First-principles data

| Formula | Space group | Case | Functional | Remark | Result | measured |
|---|---|---|---|---|---|---|
| AlNiCo2 | Pmmm, #47 | - | PBEsol | - | average volume per atom 11.0 Å3/atom | - |
| Fe2TiZrH2 | Amm2, #38 | - | PBEsol | - | DOS within ~0.2 eV of EF 0.831 states/eV per atom; maximum local spin moment 0.000 μ_B | - |
| t-hafnium(IV) oxide | - | - | PET-OMAD-S (machine-learned potential) | - | relative energy E_rel (reference: P21/c structure) 44.21 meV atom⁻¹ | - |
| AlIn2N3 | P-3m1, #164 | 4 GPa | HSE06@PBE | - | calculated smallest direct gap 2.112 eV | - |
| 4H-carborundum | - | (0001) in-plane biaxial strain of -2.4% | Tersoff (force field) | - | E_strain 23.24 meV atom⁻¹; average in-plane normal stress (+ tensile, − compressive) -15.59 GPa | - |
| ZnHgS2 | P3m1, #156 | P3m1 ordering, 12% unlike pairs | Stillinger-Weber (force field) | - | average volume per atom 22.3 Å3/atom | - |
| ZrTiTe4 | - | sheet, -0.75% biaxial strain in its plane | MACE-MPA-0 (machine-learned potential) | - | E_strain 0.834 meV atom⁻¹; mean in-plane stress (σxx + σyy)/2 (negative in compression) -0.418 N/m | - |
| Al2LuYO6 | P-3m1, #164 | (10-10) in-plane biaxial strain of -2% | r2SCAN | - | calculated VBM–CBM gap 4.31 eV | - |
| In2Ga2P3Sb | Amm2 | +1% biaxial strain in the (010) plane | PBEsol | - | a-axis lattice constant 4.126 Å; b-axis length 8.209 Å; c 11.84 Å; density ρ 4.836 g/cm3; ⟨dNN⟩ 2.473 Å; shortest P–X distance (X in the first shell) 2.402 Å | - |
| WV2N3 | P-62c, #190 | - | PBEsol | - | average volume per atom 9.0 Å3/atom | - |
| ZnMgO2 | R-3m, #166 | (0001) in-plane biaxial strain of -1.5% | BLYP | - | average volume per atom 10.0 Å3/atom | - |
| TaS2 | - | sheet | PBE | - | DOS within ~0.2 eV of EF 0.736 states/eV per atom; in-plane ⟨Y2D⟩ 106.2 N/m | - |
| AlPt | P-6m2, #187 | - | PET-OMat-S (machine-learned potential) | without LO-TO splitting | highest phonon wavenumber at q = 0 (without LO–TO splitting) 302 cm-1 | - |
| ZrGeO4 | R-3m | - | r2SCAN | - | formation energy per atom -2.59 eV per atom | - |
| α-germanium(II) telluride | R3m, #160 | - | PBEsol | - | bulk modulus B 45 GPa | bulk modulus = 36.7 GPa (resonant ultrasound spectroscopy at room temperature) |
| Ga6N5As | P3m1 | - | MACE-MPA-0 (machine-learned potential) | - | elastic stiffness constant C44 44.40 GPa | - |
| Sn2CdMgO6 | Cm, #8 | uniaxial [100] strain of -3%, laterally clamped | r2SCAN | doubtful | hole effective mass (harmonic mean over directions) 4.884 m₀ | - |
| Al2Sn | Immm, #71 | - | PBE | - | longest Sn–neighbour distance in the first coordination sphere 3.219 Å | - |
| NiAl | P213 | - | SCAN | - | DOS within ~0.2 eV of EF 0.265 states/eV per atom | - |
| CuLuH2F2 | R3m, #160 | - | PBE+D3(BJ) | - | calculated VBM–CBM gap 1.31 eV | - |
| SnPbSTe | Pmmn, #59 | uniaxial strain ∥ [001]: +1.2% | PET-OMat-S (machine-learned potential) | - | average volume per atom 30.2 Å3/atom | - |
| TcMnBa2O6 | I4/mmm, #139 | - | r2SCAN | - | maximum local spin moment 4.390 μ_B | - |
| fluorite-type Al2Cu | Fm-3m | at 10 GPa | PBE | without LO-TO splitting | highest phonon wavenumber at q = 0 (without LO–TO splitting) 321 cm-1 | - |
| Si3As4 | P31c | - | HSEsol | - | calculated smallest direct gap 0.696 eV | - |
| CuCo | C2/m, #12 | uniaxial strain ∥ [100]: -0.8% | MEAM (force field) | - | E_strain 0.455 meV atom⁻¹; uniaxial stress (tension positive) -1.567 GPa | - |
| Cu2Li2NCl | Immm, #71 | (010) biaxial strain, ε∥ = +1.5%, ε⊥ = 0 | PBEsol | - | E_strain 1.565 meV atom⁻¹; average in-plane normal stress (+ tensile, − compressive) 1.007 GPa | - |
| GeSi2 | P-3m1, #164 | (0001) in-plane biaxial strain of +2.4% | GW (G0W0 from PBE) | - | calculated VBM–CBM gap 0.75 eV | - |
| AlB5N4P2 | Cm, #8 | - | HSE06@PBE | - | calculated VBM–CBM gap 1.44 eV | - |
| Na2HCl | R-3m, #166 | - | PBEsol+D3(BJ) | - | bulk modulus B 27 GPa | - |
| NbW3S4Te4 | Pm, #6 | (010) in-plane biaxial strain of -1.2% | rev-vdW-DF2 | - | DOS within ~0.4 eV of EF 0.348 states/eV per atom | - |
| La2O2Se (lanthanum oxyselenide) | P-3m1, #164 | - | PBEsol | - | a-axis lattice constant 4.050 Å; c 7.097 Å; density ρ 6.404 g/cm3; ⟨dNN⟩ 2.534 Å; shortest O–X distance (X in the first shell) 2.392 Å; longest O–neighbour distance in the first coordination sphere 2.420 Å | a = 4.07, c = 7.124 Å (hexagonal La2O3 type) |
| HgMgSe2 | Pm, #6 | (001) in-plane biaxial strain of +0.5% | PBEsol | - | longest Mg–neighbour distance in the first coordination sphere 2.585 Å; perpendicular strain ε⊥ along the (001) normal -0.497 % | - |